Calculations on CdZnSi2SbP3 in P1 (at 2 GPa) with HSE yield a lowest zone-center optical phonon frequency (negative if imaginary) of 69.55 cm⁻¹.
With r²SCAN, we obtain for LaGaSe2 in P21 (at 4 GPa) a lowest zone-center optical phonon frequency (negative if imaginary) of 56.14 cm⁻¹.
Calculations on CO (carbon monoxide) in P2₁3, cubic with r2SCAN+rVV10 yield a lowest zone-center optical phonon frequency (negative if imaginary) of 49.38 cm⁻¹.
Calculations on VGe₂ (vanadium digermanide) in I4/mmm, tetragonal with HSE12s+SOC yield a lowest zone-center optical phonon frequency (negative if imaginary) of 166.4 cm⁻¹.
Calculations on CaZrO₃ (calcium zirconium oxide) in R3̄c, rhombohedral (fixed SrZrO₃ cell) with GGA-PBEsol yield a lowest zone-center optical phonon frequency (negative if imaginary) of -130.2 cm⁻¹, a mean high-frequency relative permittivity of 4.675, a static refractive index n(0) averaged over directions of 2.162 and a ne − no of -0.046. When unstrained CaZrO3 (orthorhombic perovskite, Pnma) is measured, the refractive index is 2.05 (at 589 nm, least principal value).
With r2SCAN+rVV10, we obtain for titanium cadmium chloride (Ti₂CdCl₄) in C2/m, monoclinic (at p = 2 GPa) a lowest zone-center optical phonon frequency (negative if imaginary) of 13.44 cm⁻¹.
With GGA-PBEsol, we obtain for ZnSnPAs in I2₁2₁2₁, orthorhombic a lowest zone-center optical phonon frequency (negative if imaginary) of 68.29 cm⁻¹, an average κL at 300 K of 21.58 W/m-K and an isotopically pure lattice thermal conductivity κ_pure at 300 K, averaged over x, y and z of 22.32 W/m-K. Experimentally, ZnSnPAs (alloy, I-42d) has a thermal conductivity of 2.3 W/(m K) (300 K, flash thermal diffusivity).
With SevenNet-0 (machine-learned potential), we obtain for CuGeF₆ in P1̄, triclinic (-1% (001) biaxial strain) a lowest zone-center optical phonon frequency (negative if imaginary) of 82.72 cm⁻¹.
With r²SCAN, we obtain for ilmenite cadmium metastannate (-1.2% (101̄0) biaxial strain) a lowest zone-center optical phonon frequency (negative if imaginary) of 111.3 cm⁻¹, a mean high-frequency relative permittivity of 4.315 and a static refractive index n(0) averaged over directions of 2.077.
With r²SCAN, we obtain for the Y-Pd-Zn-Al compound YPdZn₂Al in Imm2, orthorhombic a lowest zone-center optical phonon frequency (negative if imaginary) of 93.17 cm⁻¹.
Calculations on CaAg₂SiTe₄ in I4̄2m, tetragonal with PET-OMat-S+D3(BJ) (machine-learned potential) (remark: doubtful: it relaxed to a cell whose proportions differ from the given one's by over 8%) yield a lowest zone-center optical phonon frequency (negative if imaginary) of 37.89 cm⁻¹.
Calculations on SnPtSSe₃ in P3m1, trigonal with LDA (remark: doubtful: it relaxed to a cell whose proportions differ from the given one's by over 8%) yield a lowest zone-center optical phonon frequency (negative if imaginary) of 37.02 cm⁻¹.
With LDA, we obtain for Pb₃CdSe₂Te₂ in R3m, rhombohedral a lowest zone-center optical phonon frequency (negative if imaginary) of 41.90 cm⁻¹.
With HSE03, we obtain for francium platinum fluoride (FrPtF₆) in R3̄m, rhombohedral (-1% (0001) biaxial strain) (remark: doubtful: the cell isn't fully relaxed) a lowest zone-center optical phonon frequency (negative if imaginary) of -354.0 cm⁻¹.
With r²SCAN, we obtain for TaMn₃Ge₂C₂ in P3m1, trigonal a lowest zone-center optical phonon frequency (negative if imaginary) of 86.09 cm⁻¹.
With r²SCAN, we obtain for TiIrGe in P-6m2 (-0.75% uniaxial strain along [0001]) a lowest zone-center optical phonon frequency (negative if imaginary) of 113.5 cm⁻¹.
Calculations on the Hf-In-Sn compound HfInSn in Cmcm, orthorhombic with r²SCAN yield a lowest zone-center optical phonon frequency (negative if imaginary) of 61.95 cm⁻¹.
With GGA-PBEsol, we obtain for Rb2AuH5 in I4mm (+3.6% biaxial strain in the (001) plane, other dimensions held) a lowest zone-center optical phonon frequency (negative if imaginary) of 55.09 cm⁻¹.
With GGA-PBEsol, we obtain for strontium calcium aluminum arsenide (SrCa₂Al₂As₄) in C2/m, monoclinic a lowest zone-center optical phonon frequency (negative if imaginary) of 79.51 cm⁻¹.
With rVV10, we obtain for SbNS₂F₆ in C2/m, monoclinic (at p = 2 GPa) a lowest zone-center optical phonon frequency (negative if imaginary) of 63.79 cm⁻¹.
Calculations on Ag₂HgSnS₂Se₂ in Fmm2, orthorhombic (+2.4% equibiaxial strain in (001), other strain components zero) with GGA-PBEsol yield a lowest zone-center optical phonon frequency (negative if imaginary) of 27.03 cm⁻¹.
Calculations on barium copper bismuth selenide (BaCuBiSe₃) in P2₁/m, monoclinic with GGA-PBEsol yield a lowest zone-center optical phonon frequency (negative if imaginary) of 34.42 cm⁻¹.
Calculations on europium palladium copper phosphide (Eu₂PdCuP₂) in P6̄m2, hexagonal with r²SCAN yield a lowest zone-center optical phonon frequency (negative if imaginary) of 77.17 cm⁻¹.
Calculations on silver zinc gallium telluride (AgZn₂GaTe₄) in I4̄2m, tetragonal with PET-OMat-S (machine-learned potential) yield a lowest zone-center optical phonon frequency (negative if imaginary) of 37.43 cm⁻¹, an average κL at 300 K of 3.478 W/m-K, a lattice thermal conductivity perpendicular to the c axis at 300 K of 3.562 W/m-K, a lattice contribution to the c-axis thermal conductivity at 300 K of 3.310 W/m-K and an isotopically pure lattice thermal conductivity κ_pure at 300 K, averaged over x, y and z of 3.513 W/m-K.
Calculations on the Au-Cu-Ag compound AuCuAg in P3m1, trigonal with MACE-MPA-0 (machine-learned potential) yield a lowest zone-center optical phonon frequency (negative if imaginary) of 42.39 cm⁻¹.
Calculations on CrC (chromium monocarbide) in Cmcm, orthorhombic with GGA-PBEsol yield a lowest zone-center optical phonon frequency (negative if imaginary) of 204.0 cm⁻¹.
Calculations on Ga₅AlN₂P₄ in P3m1, trigonal (-0.8% (112̄0) biaxial strain) with PET-OMat-S+D3(BJ) (machine-learned potential) yield a lowest zone-center optical phonon frequency (negative if imaginary) of 47.16 cm⁻¹.
With SG4, we obtain for NiAlP in F-43m a lowest zone-center optical phonon frequency (negative if imaginary) of 267.7 cm⁻¹.
With GGA-PBEsol, we obtain for Cu3UO4 in I4/mmm a lowest zone-center optical phonon frequency (negative if imaginary) of -79.65 cm⁻¹.
With MACE-MPA-0 (machine-learned potential), we obtain for CaMgPH in R-3m (+1% biaxial strain in the (11-20) plane) a lowest zone-center optical phonon frequency (negative if imaginary) of 109.9 cm⁻¹.
Calculations on magnesium copper antimonide (Mg₂Cu₃Sb) in P3̄m1, trigonal with HSE yield a lowest zone-center optical phonon frequency (negative if imaginary) of 47.32 cm⁻¹.
With HSE, we obtain for mercury zinc sulfide (HgZnS₂) in Pna2₁, orthorhombic (+2% equibiaxial strain in (001), other strain components zero) a lowest zone-center optical phonon frequency (negative if imaginary) of 33.45 cm⁻¹.